Calculated properties

CsNbCl6 (R-3m) / DD-r2SCANH with spin-orbit coupling / smallest vertical gap relative to the band gap E_g, both from DD-r2SCANH 0.19 eV
CeNi2 (Imma) / PBE / V/N 17.2 Å3/atom; vs measured: CeNi2 (Fd-3m): volume 15.71 Å³/atom (diffraction)
tetragonal strontium gallium sulfide (I-4, tetragonal) / HSE06 / theoretical minimum direct band gap 4.00 eV
orthorhombic Mg2MnO4 (Imma, orthorhombic) / r²SCAN / net spin moment 0.00 μB/atom
TiVO4 (Cmmm) / r2SCAN+rVV10 / volumetric mass density 4.49 g/cm3 / cohesive energy of the solid 6.54 eV atom⁻¹
tetragonal plumbous fluoride (P4/nmm, tetragonal) / r²SCAN / E_form -2.54 eV atom⁻¹; vs measured: PbF2 (phase not stated): formation enthalpy -663 kJ/mol (298 K)
triclinic TlLu2SCl5 (P-1, triclinic) / PBE / V/N 32.8 Å3/atom
triclinic Li9Fe5O14 (P-1, triclinic), double counting: fixed, kelvin: 600 / PBEsol+DMFT at 600 K with a fixed double counting, paramagnetic / DMFT-calculated electronic gap of the paramagnet 0.0 eV / largest dynamically screened local magnetic moment along a single axis in the paramagnetic phase (DMFT) 3.8 μB / largest equal-time local moment along one axis in DMFT 3.94 μB
half-Heusler ZrCoSb (F-43m, cubic) / PBE / V/N 18.9 Å3/atom
Ba2OsH6 (Fm-3m) / r2SCAN+rVV10 / net spin moment 0.00 μB/atom
orthorhombic MgZrNb2N4 (Pmma, orthorhombic) / r²SCAN / volumetric mass density 6.89 g/cm3 / cohesive energy of the solid 6.49 eV atom⁻¹ / density of states at the Fermi level 0.01 per eV per atom
Nb2MnSi2 (P4/mbm) / r²SCAN / net spin moment 0.00 μB/atom
quadruple perovskite NaCu3V4O12 / r²SCAN / E_form -2.03 eV atom⁻¹
monoclinic BaLu2HfO6 (P2_1, monoclinic) / HSE06 / net spin moment 0.00 μB/atom
hexagonal NiMnS2 (P6_3mc, hexagonal) / HSE06 / net spin moment 0.75 μB/atom
hexagonal Ta3Re2Ge3C (P6_3/mcm, hexagonal) / r²SCAN / E_form -0.18 eV atom⁻¹
LiH5TeO6 (P1) / r2SCAN+rVV10 / V/N 8.4 Å3/atom
orthorhombic Ni6Be3C (Cmmm, orthorhombic) / r²SCAN / E_form -0.19 eV atom⁻¹
rhombohedral Nb2Rh6B (R-3m, rhombohedral) / r²SCAN / V/N 13.8 Å3/atom
CsScSe2 (R-3m) / r²SCAN / E_form -1.84 eV atom⁻¹
orthorhombic dipotassium dicarbonate (Pmc2_1, orthorhombic) / r²SCAN / net spin moment 0.00 μB/atom
rhombohedral Mg2HfTiO6 (R3, rhombohedral) / r2SCANh / E_form -3.34 eV atom⁻¹
trigonal AuIn2SnP3 (P3m1, trigonal) / r2SCAN+rVV10 / shear modulus 22 GPa / Young's modulus of elasticity 58 GPa
orthorhombic CsMoCl3 (Cmcm, orthorhombic) / r2SCAN+U+rVV10 / V/N 29.5 Å3/atom